Simulation summary

Within DFT-PBEsol, MgGeO2 (Pmn21) is found to have a density of 3.429 g/cm^3, a mean nearest-neighbour distance of 1.837 Å, a lattice constant a of 3.311 Å, a b-axis length of 7.326 Å, a lattice parameter c of 5.149 Å and an average distance from the Ge site to its 4 nearest neighbors of 2.559 Å.
ScInAl2O6 (R3) (-4.5% uniaxial strain along [0001], other dimensions held) was studied in WC, where its calculated minimum direct band gap equals 3.053 eV.
Mg3Eu4Ga2Sn3 (P63/mmc) was studied in PBE+U, where its formation enthalpy equals -0.3 eV per atom.
In4GeTe7 (P-3m1) was studied in r²SCAN+rVV10, where its density of states N(E) averaged over approximately E_F ± 0.4 eV equals 0.323 states/eV per atom.
Experimentally, BiI (C2/m) has an electron mass of 0.15 m_e (2.6e+18 carriers per cm³, in the basal plane, Shubnikov-de Haas cyclotron mass). Within DFT (r2SCAN), beta-bismuth monoiodide (C2/m) (+3.6% isotropic strain within the (100) plane) is found to have a m_e* of 0.18 m0.
Within LAK, Ba3O2Se (P-3m1) (lattice parameters set to Sr3O2Se values) is found to have a calculated band gap E_g of 1.6 eV.
Al4P2AsSb (Pmm2) (+2% uniaxial strain along [010]) was studied in DFT (r2SCAN), where its total energy per atom referenced to zero strain equals 3.249 meV/atom and its axial stress under uniaxial loading (tensile positive) equals 2.259 GPa.
HfMo2N3 (C2/m) was studied in PET-MAD-S 1.6 (machine-learned potential), where its bulk modulus B equals 275 GPa.
Within DFT (r2SCAN), Si3As4 (Fd-3m) is found to have an atomic volume of 20 A^3/atom.
Experimentally, HfFe2 (MgCu2 type, Fd-3m) at ambient pressure has a saturation moment per atom of 0.973 μB. C14 HfFe2 (pressurized to 10 GPa) was studied in DFT-PBE, where its net spin moment equals 0.9 μB/atom.
HfZr2TiO8 (Pmm2) was studied in DFT (LDA) (remark: doubtful), where its m_e* equals 2.84 m0.
Ga3AlAs4 (Cm) (-4.5% isotropic strain within the (010) plane) was studied in DFT (LDA), where its total energy per atom referenced to zero strain equals 44.18 meV/atom and its average in-plane stress (tensile positive) equals -6.801 GPa.
Ir2NiRhAl8 (C222) was studied in DFT-PBEsol, where its density equals 6.825 g/cm^3, its mean nearest-neighbour distance equals 2.526 Å, its lattice constant a equals 5.356 Å, its b-axis length equals 8.334 Å, its lattice parameter c equals 8.305 Å and its average distance from the Rh site to its 10 nearest neighbors equals 2.577 Å.
CuNiTe2 (R-3m) was studied in vdW-DF, where its calculated band gap E_g equals 0.0 eV.
ZrTaCu2 (P4mm) was studied in DFT (r2SCAN) (remark: doubtful: it includes the strain energy of another functional's geometry), where its formation enthalpy equals 0.1 eV per atom.
Within PW91, Mn6PtAl2 (P-62m) (pressurized to 5 GPa) (remark: doubtful) is found to have a density of states N(E) averaged over approximately E_F ± 0.2 eV of 1.136 states/eV per atom.
SnSi5C6 (Pm) was studied in GFN1-xTB (tight binding), where its hole conductivity effective mass (directional harmonic mean) equals 0.894 m0.
In3AlO6 (R3) was studied in SevenNet-0 (machine-learned potential), where its C44 equals 59.84 GPa, its isotropic Poisson ratio (VRH) equals 0.323, its aggregate compressional wave velocity V_P equals 6.167 km s⁻¹, its transverse wave speed c_T in a polycrystalline solid equals 3.151 km s⁻¹ and its Debye temperature from elastic constants equals 459.0 K.
Within DFT (r2SCAN), a 2D form of tin monosulfide (SnS) (biaxial strain ε_∥ = -0.75%) (remark: doubtful: it relaxed to a cell whose proportions differ from the given one's by over 8%) is found to have a conduction band minimum below the vacuum level of 3.1 eV.
Experiment gives unstrained CoFe (wairauite, Pm-3m) a density of 8.23 g/cm³ (calculated from X-ray cell). Within DFT-PBE, CoFe (Amm2) (-1% uniaxial strain parallel to [001]) is found to have a lattice constant a of 2.847 Å, a b-axis length of 4.017 Å, a lattice parameter c of 11.93 Å, a density of 8.386 g/cm^3, a mean nearest-neighbour distance of 2.426 Å and a shortest Fe nearest-neighbour distance of 2.418 Å.
Within DFT (LDA), Hf2WVO8 (Cmmm) is found to have a density of states N(E) averaged over approximately E_F ± 0.4 eV of 0.516 states/eV per atom, a spin polarization around the Fermi energy of 47.68 % and a maximum spin magnetic moment on a single atom of 2.217 μB.
Within mBJ, Zn2GaAl3O8 (R-3m) is found to have a calculated band gap E_g of 5.5 eV.
Sc2InGa2N5 (R-3m) was studied in DFT-PBEsol, where its m_e* equals 0.33 m0.
In experiments on ZrZn2 (Fd-3m) at ambient pressure, the melting point is 1453 K (quoted from phase-diagram compilations). Within DFT-PBEsol, C15 ZrZn2 (Fd-3m) (pressurized to 7.5 GPa) is found to have a density of states N(E) averaged over approximately E_F ± 0.2 eV of 1.218 states/eV per atom and a melting temperature of 1688 K.
In experiments on AgCl (Fm-3m), the band gap is 3.2 eV (rock-salt, 300 K, indirect). rock-salt AgCl (Fm-3m) (started as rocksalt) was studied in GW (G0W0 from PBE), where its calculated band gap E_g equals 2.2 eV.
Within DFT-PBE, ScBi2AlO6 (R3) (+3% isotropic strain within the (0001) plane) is found to have a m_e* of 0.53 m0.
Mn2CoAgSb2 (R3m) (uniaxial ε_[11-20] = -3%, ε_⊥ = 0) was studied in DFT-PBE, where its calculated band gap E_g equals 0.0 eV.
Pb3Si3C2 (P3m1) was studied in PET-OMAD-S (machine-learned potential), where its atomic volume equals 23 A^3/atom.
Experimentally, InTe (tetragonal TlSe-type, I4/mcm) has a band gap of 0.4 eV (77 K, scanning tunnelling spectroscopy). Within r²SCAN+D3(BJ), indium monotelluride (InTe) (R3m) is found to have a calculated band gap E_g of 0.7 eV.
wurtzite cadmium selenide (biaxially strained by +1.6% in the (0001) plane, cell otherwise fixed) was studied in PET-MAD-S 1.6 (machine-learned potential) (remark: without LO-TO splitting), where its top zone-centre optical mode equals 175 cm-1.
Within GW (G0W0 from PBE), MgZnTe2 (P-4m2) (+3% isotropic strain within the (001) plane) is found to have a calculated band gap E_g of 2.3 eV.
Ga6P5As (P3m1) (applied [0001]–[1-100] shear of +6.75%) was studied in DFT (r2SCAN), where its total energy per atom referenced to zero strain equals 13.21 meV/atom and its tangential stress equals 3.022 GPa.